Calculated properties

| Formula | Symmetry | System | experimental value | Method | Result |
|---|---|---|---|---|---|
| orthorhombic Zn3Ni3Ge2 | Pmm2, no. 25 | - | - | DFT (PBEsol) | energy of formation -0.12 eV per atom |
| LiNbO3-type OsLiO3(11-20) surface | R3c, no. 161 | 7.6 Å slab | - | DFT (PBEsol) | density of states within about 0.2 eV of the Fermi level 0.429 states/eV per atom |
| monoclinic ordered Ca0.5Ba0.5Hf0.5Zr0.5O3 | Pm, no. 6 | - | - | r2SCAN meta-GGA | density 6.396 g/cm³; mean distance to the nearest neighbour 2.151 Å; lattice constant a 5.844 Å; lattice constant b 4.126 Å; lattice constant c 5.850 Å; β of the conventional cell 91.44 ° |
| tetragonal TaSbV2O10 | P4, no. 75 | neutral Vac_V defect, 28 atoms per supercell | - | DFT (PBEsol) | net spin moment of the cell 5 μB; largest spin moment on one atom 1.081 μB |
| rhombohedral InKS2(11-20) surface | R-3m, no. 166 | 5.8 Å slab | - | PET-MAD-S 1.6 (machine-learned potential) | surface energy 0.47 J/m² |
| monoclinic SnBaS2 | P2_1/c, no. 14 | - | volume = 28.57 Å³/atom (diffraction) | DFT-LDA | volume 27.2 Å³ per atom |
| orthorhombic TaMo2TiS8 | Pmm2, no. 25 | neutral S_Mo defect (site 1 of 2), 24 atoms per supercell | - | rev-vdW-DF2 | density of states within about 0.4 eV of the Fermi level 0.464 states/eV per atom |
| hexagonal Pb3La5 | P6_3/mcm, no. 193 | Sb_Pb defect, substituted fraction x = 1/12 | - | r2SCAN meta-GGA | substitution energy -1.12 eV |
| monoclinic ordered In0.6Ga0.4P0.6As0.4 | Cm, no. 8 | - | - | DFT (PBEsol) | hole mass (harmonic mean over directions) 0.078 m_e |
| InGaO3 | R32 | neutral H interstitial, 40-atom cell, from the pure elements | - | MACE-MPA-0 (machine-learned potential) | defect formation energy 0.27 eV |
| monoclinic PtSnS2Se2 | Pm, no. 6 | nanosheet, 1L | - | HSE06@PBE | calculated smallest direct gap 2.011 eV |
| orthorhombic BeGeAsP | I2_12_12_1, no. 24 | - | - | mBJ | mean electron mass 0.39 electron masses |